First-principles data

## SnGeTe2, free-standing 2D crystal, ε_biax = +2% in plane
GLLB-SC results
harmonic mean of the directional hole effective masses: 0.151 m_e

## 2H-CdI2 (space group P-3m1)
LDA (VWN) results
remark: doubtful: it includes the strain energy of another functional's geometry
relative total energy (R-3m phase taken as zero): 0.03 meV per atom

## β-tin (space group I4_1/amd, no. 141), -1.6% [110] uniaxial strain
PBEsol results
cell volume per atom: 27 Å³/atom
measured: unstrained Sn (I41/amd): volume 27.06 Å³/atom (298 K, diffraction)

## YGaAl2N4 (yttrium gallium aluminum nitride) (space group P-42m, no. 111)
PBEsol results
elastic stiffness coefficient c13: 140.0 GPa
elastic stiffness coefficient c33: 221.6 GPa
elastic stiffness coefficient c44: 74.55 GPa

## LiFeF4 (lithium iron fluoride) (space group I4_1/amd, no. 141), pressurized to 2.5 GPa
PBE results
remark: not the ground state
electron effective mass: 6.74 m_e

## Se (selenium) (space group P3_121, no. 152), (0001) in-plane biaxial strain of -3%
PBE+D3(BJ) results
lattice strain Δd/d0 of the (0001) planes: 1.748 %

## CsCl-type TiRu, pressurized to 6 GPa
r2SCAN results
cell volume per atom: 14 Å³/atom
measured: TiRu (Pm-3m) at ambient pressure: volume 14.47 Å³/atom (diffraction)

## SnGeO4 (space group Cmmm, no. 65), under uniaxial strain of +3% in the [001] direction, other dimensions fixed
PET-MAD-S 1.6 (machine-learned potential) results
strain energy: 12.99 meV per atom
applied uniaxial stress (σ > 0 for tension): 12.48 GPa